Simulation summary

SCAN predicts that MgLaLuO$_4$ in Aem2 (remark: doubtful: it includes the strain energy of another functional's geometry) has a ΔE$_f$ of -3.5 eV atom⁻¹. WC predicts that Hf2CuAs4 in P-4m2 has a computed band-gap energy of 0.0 eV. DFT (r2SCAN) gives Ag$_2$Mn$_2$TiSe$_6$ in P$\bar{3}$1m (remark: doubtful: it includes the strain energy of another functional's geometry) a ΔE$_f$ of -0.7 eV atom⁻¹. DFT-PBEsol gives Na$_3$CrH$_6$ in C2/m a Debye temperature (elastic) of 452.6 K. DFT (r2SCAN) gives CoPdAu$_2$In in P3m1 a ΔE$_f$ of -0.1 eV atom⁻¹. rev-vdW-DF2 predicts that Bi$_2$AsSe$_2$ in C2/m has a V/N of 28 Å³/atom. DFT-PBEsol predicts that Na$_6$AsPS$_8$ in Pm (under uniaxial strain of +1% in the [001] direction) has a V/N of 26 Å³/atom. hybrid DFT (HSE06) gives Pb$_3$Ge$_5$Se$_2$Te$_6$ in Cm (under uniaxial strain of -0.5% in the [100] direction) a computed band-gap energy of 0.8 eV. hybrid DFT (HSE06) predicts that MgZnNa$_4$Si$_2$Se$_8$ in Amm2 (under 2 GPa) has a computed direct gap E$_g$,dir of 2.327 eV. r2SCAN+SOC predicts that IrPt5 in C2/m (at 16 GPa) has an electronic DOS in a window of about ±0.2 eV centered on the Fermi energy of 1.328 states/eV per atom. hybrid DFT (HSE06) predicts that Hf$_2$Nb$_2$WC$_5$ in R3m (+1.6% (0001) biaxial strain, out-of-plane dimension fixed) has an electronic DOS in a window of about ±0.2 eV centered on the Fermi energy of 0.201 states/eV per atom, a strain energy per atom of 13.16 meV atom⁻¹ and an average in-plane stress (tensile positive) of 11.22 GPa. DFT (r2SCAN) gives BaCaMg4Sb4 in Cmmm (on the lattice of BaCaMg4Bi4) a computed direct gap E$_g$,dir of 0.877 eV. In the lab, unstrained Nb2C (Mo2C type, P-3m1) shows a = 3.122, c = 4.964 Å and a density of 7.85 g/cm³ (x-ray). DFT (r2SCAN) gives Nb2C in P-3m1 (+2.25% biaxial strain in the (10-10) plane) a c lattice constant of 5.087 Å, a density ρ of 7.562 g/cm3, an average nearest-neighbor distance ⟨d$_{NN}$⟩ of 2.182 Å, a shortest C–neighbor distance in the first coordination shell of 2.182 Å, a largest C–ligand distance in the first coordination shell of 2.224 Å and an out-of-plane strain ε$_⊥$ for the (10$\bar{1}$0) orientation of -1.737 %. DFT (r2SCAN) predicts that hexagonal perovskite barium nickelate ((0001)-plane biaxial strain: +1%) has a harmonic mean of the directional hole effective masses of 2.204 m_e, a strain energy per atom of 1.488 meV atom⁻¹ and an average in-plane stress (tensile positive) of 2.147 GPa. SCAN predicts that Ga4Se3S in Cm (+2.25% shear strain between [010] and [100]) has an electron band mass of 0.17 m_e. Measurements on CrSi2 (P6222) find a highest zone-centre phonon of 456 cm⁻¹ (the highest Raman-active mode, at 295 K, by Raman spectroscopy, on a single crystal). SevenNet-l3i5 (machine-learned potential) predicts that C40 chromium disilicide in P6$_2$22 (under uniaxial strain of +1% in the [0001] direction) (remark: without LO-TO splitting) has a highest phonon wavenumber at q = 0 (without LO–TO splitting) of 386 1/cm. In experiments on unstrained V3B2 (P4/mbm), the volume is 10.02 Å³/atom (diffraction). vdW-DF3-opt2 predicts that V$_3$B$_2$ in P4/mbm ((001)-plane biaxial strain: -1.6%) has a V/N of 10 Å³/atom. vdW-DF2 predicts that HgPb$_3$Se$_2$Te$_2$ in Cmmm ((010)-plane biaxial strain: +1.2%) (remark: doubtful) has a strain energy per atom of 2.723 meV atom⁻¹. DFT-PBEsol predicts that ε-nickel nitride ((10$\bar{1}$0)-plane biaxial strain: +2%) has a V/N of 10 Å³/atom. PBEsol+DMFT predicts that TaCoGe in P4$_2$/mmc has a maximum dynamically screened moment of a d shell in the paramagnetic state of 0.131 Bohr magnetons, a largest instantaneous d-shell magnetic moment of 1.417 Bohr magnetons and an effective mass enhancement of 1.166. revTPSS gives Ti$_2$WCu$_6$ in P6/mmm (under 4.5 GPa) an electronic DOS in a window of about ±0.2 eV centered on the Fermi energy of 0.356 states/eV per atom. DFT (r2SCAN) gives InPSTe$_2$ in Imm2 a V/N of 28 Å³/atom. DFT (LDA) predicts that IrRhCoCu in P3m1 (↑↑↓↓) has an electronic DOS in a window of about ±0.4 eV centered on the Fermi energy of 1.472 states/eV per atom and a maximum atom-resolved spin moment of 1.367 Bohr magnetons. PET-OMAD-S+D3(BJ) (machine-learned potential) gives C$_{14}$H$_8$Se$_2$ in P2$_1$/c a K$_0$ of 12 GPa.